{"formula": "cerium yttrium oxide Ce₂YO₃", "sg": "P3̄m1, #164", "xc": "DFT-PBEsol", "remark": "without LO-TO splitting", "highest zone-center phonon [cm⁻¹]": 408}
{"formula": "cubic InN", "xc": "DFT-PBEsol", "volume [Å³ per atom]": 15.4, "expt.": "InN (P63mc): volume 15.39 Å³/atom (diffraction)"}
{"formula": "scandium gallium aluminum antimonide Sc₂GaAl₂Sb₅", "sg": "Cm, #8", "xc": "DFT-PBEsol", "calculated band gap [eV]": 0.70}
{"formula": "InGaPAs", "sg": "R3m, #160", "xc": "PBE0@PBE", "calculated band gap [eV]": 1.36}
{"formula": "barium zinc fluoride BaZnF₄", "sg": "Cmc2₁, #36", "case": "[100] axis strained uniaxially by +0.5%", "xc": "DFT-PBEsol", "volume [Å³ per atom]": 14.8, "expt.": "unstrained BaZnF4 (Cmc21): volume 14.93 Å³/atom (290 K, diffraction)"}
{"formula": "wurtzite BP", "sg": "P6₃mc, #186", "xc": "AM05", "calculated smallest direct gap [eV]": 2.673, "expt.": "BP (F-43m): smallest direct gap 4.25 eV (film, photo- and electroreflectance)"}
{"formula": "HfZrGeSiO₈", "sg": "P1̄, #2", "xc": "DFT (LDA)", "hole mass (harmonic mean over directions) [m_e]": 1.677}
{"formula": "rocksalt NbC", "xc": "LAK", "volume [Å³ per atom]": 11.5, "expt.": "volume 11.16 Å³/atom (diffraction)"}
{"formula": "FeCoNi intermetallic", "sg": "P2/m, #10", "case": "[001] axis strained uniaxially by +0.8%", "xc": "WC", "calculated band gap [eV]": 0.00}
{"formula": "hafnium cobalt silicide HfCoSi", "sg": "F4̄3m, #216", "case": "(110) biaxial strain, ε = -1.5%", "xc": "DFT-PBEsol", "magnetic moment [μB per atom]": 0.23}
{"formula": "scandium tantalum chloride ScTaCl₈", "sg": "P2, #3", "xc": "PBE+D3(BJ)", "remark": "doubtful", "hole mass (harmonic mean over directions) [m_e]": 2.159}
{"formula": "SrHg2", "sg": "P6/mmm", "xc": "PBEsol+D3(BJ)", "volume [Å³ per atom]": 26.1, "expt.": "volume 27.13 Å³/atom (diffraction)"}
{"formula": "titanium iridium silicide Ti₃IrSi₄", "sg": "Pm, #6", "case": "(001) biaxial strain, ε = +0.5%", "xc": "DFT-PBEsol", "density of states within about 0.2 eV of the Fermi level [states/eV per atom]": 0.555, "energy relative to the unstrained cell [meV/atom]": 0.473, "mean in-plane stress, positive in tension [GPa]": 1.230}
{"formula": "hafnium tantalum niobium carbide HfTa₂NbC₄", "sg": "Cmmm, #65", "xc": "DFT-PBE", "volume [Å³ per atom]": 11.5}
{"formula": "zirconium niobium nitride ZrNb₅N₆", "sg": "R32, #155", "xc": "DFT-PBEsol", "calculated band gap [eV]": 0.00}
{"formula": "W₂CoNi intermetallic", "sg": "P4/mmm, #123", "xc": "DFT (LDA)", "remark": "not the ground state", "density of states within about 0.2 eV of the Fermi level [states/eV per atom]": 1.217, "mean Fermi velocity [10⁵ m/s]": 2.755, "largest spin moment on one atom [μB]": 0.000}
{"formula": "BiSeCl", "sg": "Pnma", "case": "on the lattice of BiSCl", "xc": "HSE06@PBE", "calculated smallest direct gap [eV]": 1.916}
{"formula": "AsSc3SeTe5", "case": "sheet", "xc": "PET-OMAD-S (machine-learned potential)", "formation energy [eV per atom]": -0.87}
{"formula": "ScInN2", "sg": "R-3m", "case": "+1% biaxial strain in the (10-10) plane", "xc": "DFT-PBE", "energy relative to the unstrained cell [meV/atom]": 2.788, "mean in-plane stress, positive in tension [GPa]": 3.509}
{"formula": "gallium indium oxide GaInO₃", "sg": "R3̄c, #167", "xc": "DFT-PBE", "volume [Å³ per atom]": 11.2, "expt.": "GaInO3 (P63/mmc): volume 11.42 Å³/atom (diffraction)"}
{"formula": "Li₂PtPdZn₄ intermetallic", "sg": "R3̄m, #166", "case": "[112̄0] axis strained uniaxially by -2%", "xc": "MACE-MPA-0 (machine-learned potential)", "volume [Å³ per atom]": 14.2}
{"formula": "hafnium titanium nitride HfTiN", "sg": "Cmmm, #65", "case": "(010) biaxial strain, ε = -1%", "xc": "DFT-PBE", "longest distance from N to its first shell of neighbours [Å]": 2.223, "strain normal to the (010) plane [%]": 0.545}
{"formula": "ordered Mo₀.₅W₀.₅O₃", "sg": "Amm2, #38", "case": "(001) biaxial strain, ε = -0.8%", "xc": "DFT-PBEsol", "energy relative to the unstrained cell [meV/atom]": 1.579, "mean in-plane stress, positive in tension [GPa]": -2.290}
{"formula": "CuPt-ordered Ga₀.₅Al₀.₅As", "xc": "GFN1-xTB (tight binding)", "lowest optical phonon at the zone centre (negative if imaginary) [cm⁻¹]": 44.02}
{"formula": "ordered Hf₀.₇₅Zr₀.₂₅C", "sg": "R3̄m, #166", "case": "[0001] axis strained uniaxially by -1.5%", "xc": "PET-OMat-S (machine-learned potential)", "energy relative to the unstrained cell [meV/atom]": 3.260, "uniaxial stress, positive in tension [GPa]": -5.545}
{"formula": "MnFeF4", "sg": "Cmmm", "xc": "DFT-PBEsol", "lattice constant a [Å]": 6.801, "lattice constant b [Å]": 6.863, "lattice constant c [Å]": 3.179, "density [g/cm³]": 4.180, "mean distance to the nearest neighbour [Å]": 2.044}
{"formula": "CdMnSSe", "sg": "Cm", "case": "-0.5% biaxial strain in the (001) plane", "xc": "DFT-PBEsol", "lattice constant a [Å]": 15.05, "lattice constant b [Å]": 4.102, "lattice constant c [Å]": 7.161, "density [g/cm³]": 4.729, "mean distance to the nearest neighbour [Å]": 2.457, "shortest distance from S to its first shell of neighbours [Å]": 2.373}
{"formula": "antifluorite Li2Te", "sg": "Fm-3m", "case": "-4.5% uniaxial strain along [001]", "xc": "DFT-PBE", "remark": "without LO-TO splitting", "highest zone-center phonon [cm⁻¹]": 323}
{"formula": "BaFCl", "sg": "P4/nmm, #129", "xc": "DFT (LDA)", "formation energy [eV per atom]": -3.50}
{"formula": "thallium aluminum antimonide TlAlSb₂", "sg": "P4̄m2, #115", "xc": "SevenNet-l3i5 (machine-learned potential)", "elastic constant C44 [GPa]": 12.13, "Poisson's ratio (Hill average)": 0.370, "longitudinal speed of sound in a polycrystal [km/s]": 2.982, "transverse speed of sound in a polycrystal [km/s]": 1.356, "elastic Debye temperature [K]": 140.1}
{"formula": "ordered Ga₀.₅Al₀.₅Sb", "sg": "R3m, #160", "case": "[112̄0] axis strained uniaxially by -3%", "xc": "PBE0@PBE", "calculated band gap [eV]": 1.52}
{"formula": "HgZnSiSe₂S₂", "sg": "P4̄, #81", "case": "(110) biaxial strain, ε = +3%", "xc": "DFT-PBEsol", "lattice constant c [Å]": 11.67, "density [g/cm³]": 5.137, "mean distance to the nearest neighbour [Å]": 2.305, "shortest distance from Se to its first shell of neighbours [Å]": 2.299, "longest distance from Se to its first shell of neighbours [Å]": 2.671, "strain normal to the (110) plane [%]": -1.270}